First-principles data

TM gives tetragonal V4TaIr5 (P4/mmm) (remark: doubtful: it includes the strain energy of another functional's geometry) a formation energy of -0.50 eV atom⁻¹. HSE06+D3(BJ) predicts that C10H8BrP3O2 (P21/m) (remark: doubtful: it includes the strain energy of another functional's geometry) has a formation energy of -0.10 eV atom⁻¹. vdW-DF-C09 predicts that hexagonal Hf3Zr3PtSb2 (P-62m) (remark: doubtful: it includes the strain energy of another functional's geometry) has a formation energy of -0.73 eV atom⁻¹. Measurements on MnMoO4 (C2/m) find a formation enthalpy of -284.8 kcal/mol (298 K, solution calorimetry). PBEsol gives tetragonal MnMoO4 (P4/nbm) (remark: not the ground state) a formation energy of -1.80 eV atom⁻¹. In experiments on ScRh (Pm-3m), the formation enthalpy is -189 kJ/mol (powder, direct synthesis calorimetry). PET-OMat-S (machine-learned potential) predicts that tetragonal ScRh (P4/mmm) has a formation energy of -1.00 eV atom⁻¹. PBEsol gives tetragonal Ag7Ni2 (I4/mmm) (input structure in space group I4/mmm) a formation energy of 0.12 eV atom⁻¹. rVV10 predicts that La2SeO5 (Aem2) has a formation energy of -2.70 eV atom⁻¹. HSE06 predicts that monoclinic Mg2SbN3 (C2/c) has a formation energy of -0.38 eV atom⁻¹. PBEsol+D3 gives C6H18N8O6S2 (P-1) (remark: doubtful: it includes the strain energy of another functional's geometry) a formation energy of -0.67 eV atom⁻¹. r²SCAN gives triclinic Co2Cu2Ni (P-1) (P-1 atomic arrangement with 50% mixed pairs) a formation energy of 0.09 eV atom⁻¹. PBEsol+D3 predicts that rhombohedral MgHg4Se2Te3 (R3m) (remark: doubtful: it includes the strain energy of another functional's geometry) has a formation energy of -0.22 eV atom⁻¹. vdW-DF-cx predicts that monoclinic Ti4SeTe7 (Pm) (remark: doubtful: it includes the strain energy of another functional's geometry) has a formation energy of -0.66 eV atom⁻¹. optB88-vdW gives antiperovskite Ca3SnO (Pm-3m) a formation energy of -1.90 eV atom⁻¹. PBEsol predicts that hexagonal ZrMnGaC (P-6m2) has a formation energy of -0.40 eV atom⁻¹. PBEsol gives orthorhombic In3PAs2 (Immm) a formation energy of -0.05 eV atom⁻¹. LDA predicts that monoclinic MgSnSb2O8 (C2/m) (remark: doubtful: it includes the strain energy of another functional's geometry) has a formation energy of -1.80 eV atom⁻¹.